First-principles data

rev-vdW-DF2 run on orthorhombic Pb2SSe (Pmn21, No. 31), in the unit cell of Sn2SSe finished: avg. NN distance rNN = 2.845 Å, mean bond length between the Pb site and its 3 nearest neighbours = 2.921 Å
PBEsol run on monoclinic InGaAl2N4 (Pm, No. 6), +0.75% axial strain in the [100] direction finished: strain energy = 0.594 meV/atom, σ (uniaxial, tension positive) = 2.259 GPa
PET-OMat-S (machine-learned potential) run on tetragonal ZrTi2 (I4/mmm, No. 139) finished: enthalpy of formation = 0.08 eV atom⁻¹
PET-OMAD-S+D3(BJ) (machine-learned potential) run on monoclinic InGa3N4 (Cm, No. 8), (100)-plane biaxial strain: +1.5% finished: strain energy = 6.056 meV/atom, average in-plane normal stress (+ tensile, − compressive) = 5.174 GPa
PBEsol run on tetragonal BaSrHf2O6 (P4/mmm, No. 123), (110)-plane biaxial strain: +1.6% finished: electron effective mass = 0.47 m_e
MACE-MPA-0 (machine-learned potential) run on monoclinic CrMn2Se3 (C2/m, No. 12) finished: arithmetic mean of the Voigt and Reuss shear moduli = 25.97 GPa, Young's modulus E in the Hill approximation = 67.89 GPa
PBE run on hexagonal ZrCo6Ge6 (P6/mmm, No. 191), (0001)-plane biaxial strain: +2% finished: density of states within about 0.4 eV of the Fermi energy = 0.779 states/eV per atom, strain energy = 9.630 meV/atom, average in-plane normal stress (+ tensile, − compressive) = 5.620 GPa
PBE run on monoclinic Ho2La5Mn4C9 (C2/m, No. 12) finished: V/N = 16.6 Å^3/atom
LDA run on InGa2BSb4 (P3m1) finished: enthalpy of formation = 0.19 eV atom⁻¹
PET-MAD-S 1.6 (machine-learned potential) run on wurtzite aluminum nitride finished: V/N = 10.4 Å^3/atom; vs experiment: volume = 10.43 Å³/atom (diffraction)
LAK run on orthorhombic HfNb2TiO8 (Cmm2, No. 35), +1.5% axial strain in the [001] direction finished: density of states within about 0.4 eV of the Fermi energy = 0.361 states/eV per atom, DOS spin polarization near EF = 91.32 %, largest local magnetic moment (spin contribution) = 0.667 μ_B
PBE run on TaWMo2Si8 (I-4m2) (remark: doubtful: the average over energy may be far from the value at the Fermi level itself, and can even change the other way) finished: density of states within about 0.4 eV of the Fermi energy = 0.243 states/eV per atom